Crystal & Symmetry & System & Theory & Remark & Result & experiment \\
\hline
cubic Sc2O3 & Ia-3 & - & DFT (r2SCAN) & - & magnetic moment per atom 0.00 μ_B/atom & - \\
bismuth tetroxide (BiO$_2$) & No. 15 & - & DFT (r2SCAN) & - & LTC in the direction of easiest heat flow at room temperature from the phonon Boltzmann equation at the r2SCAN level 6.38 W/(m·K) & - \\
HfTaSe$_4$ & No. 12 & - & DFT (r2SCAN) & - & formation enthalpy -1.20 eV/atom & - \\
Heusler ScPd$_2$Al (331) surface & No. 225 & - & DFT (r2SCAN) & - & E$_{vac}$ − E$_F$ 3.67 eV & - \\
MgCd$_2$Te$_3$ & No. 9 & - & Boltzmann equation in r2SCAN+rVV10 & - & ratio of maximum to minimum directional lattice thermal conductivity at room temperature from the Boltzmann transport equation with the r2SCAN functional 1.17; worst-direction phonon thermal conductivity k$_{ph}$ at room temperature (Boltzmann transport, r2SCAN) 3.27 W/(m·K); average frequency-normalised phonon linewidth at room temperature (Boltzmann transport, r2SCAN) 1.74 %; average lattice thermal conductivity at room temperature (r2SCAN+rVV10) 3.48 W/(m·K) & - \\
MoOs$_3$ & No. 221 & - & r2SCAN, from the Fermi surface & - & average Drude plasma frequency 7.48 eV & - \\
BaBe(PO$_4$)F & No. 9 & - & DFT (r2SCAN) & - & density 4.34 g/cc; energy relative to the most stable decomposition products -19 meV/atom; energy of cohesion 5.86 eV/atom & BaBe(PO4)F (babefphite, P1): density = 4.31 g/cm³ (measured specific gravity, natural mineral) \\
Bi$_8$Se$_3$ & No. 166 & - & r2SCAN+rVV10 & - & B$_0$ 37 GPa & - \\
In4Se3 & Pnnm & - & r2SCANh & - & theoretical E$_g$ (direct) 0.99 eV; density 5.76 g/cc; energy relative to the most stable decomposition products 20 meV/atom & band gap = 0.65 eV \\
bismuth diselenide (BiSe$_2$) & No. 12 & - & HSE06+D3 & - & volume per atom 25.7 Å³/atom & - \\
manganese chromite (MnCr$_2$O$_4$) & No. 227 & - & r2SCAN+U & - & formation enthalpy -2.34 eV/atom & - \\
Y$_3$As$_2$S & No. 71 & - & r2SCAN+rVV10 & - & B$_0$ 89 GPa & - \\
ilmenite-type TlSbO$_3$ & - & - & r2SCAN+rVV10 & - & modulus of rigidity 26 GPa; E-modulus 65 GPa & - \\
stannite CuZn2GaSe4 & I-42m & - & DD-RSH-CAM with spin-orbit coupling & - & theoretical band gap E$_g$ 2.31 eV & - \\
ScZnAl$_2$ & No. 123 & - & DFT (r2SCAN) & - & volume per atom 16.8 Å³/atom & - \\
mercury(II) chloride (HgCl$_2$) & No. 62 & (310)-oriented surface & r2SCAN+rVV10 & - & specific surface energy 0.18 J/m2 & - \\
BaCa$_2$Y$_6$O$_{12}$ & No. 174 & - & hybrid DFT (HSE06) & - & theoretical band gap E$_g$ 4.59 eV & - \\
ScInS$_3$ & No. 36 & - & DFT (r2SCAN) & - & electronic contribution to the dielectric constant from r2SCAN 5.93 & - \\
TlCaAsO$_4$·6H$_2$O & No. 31 & - & r2SCAN+rVV10 & - & magnetic moment per atom 0.00 μ_B/atom & - \\
AlICl$_2$ & No. 12 & - & r2SCAN+rVV10 & - & density 2.79 g/cc; energy relative to the most stable decomposition products 59 meV/atom; energy of cohesion 3.38 eV/atom & - \\
CaAgInSe$_3$ & No. 8 & - & HSE06 with spin-orbit coupling where it matters, at 300 K & - & hole density-of-states effective mass (HSE06) 2.76 mₑ & - \\
barium tetragermanate-type BaSi$_4$O$_9$ & No. 150 & wavelength: 193, thickness: 2000, diameter: 50, bias: 3, gap: HSE06, bands: semilocal, hole mobility: 1.3 & a device simulation on DFT inputs & with an input set by hand & μ$_p$ in the photodiode 1.3 cm² V⁻¹ s⁻¹ & - \\
BaZrTe$_3$ & No. 62 & - & DFT (r2SCAN) & - & B$_0$ 35 GPa & - \\
Sc$_2$HgN & No. 194 & - & DFT (r2SCAN) & - & B$_0$ 114 GPa & - \\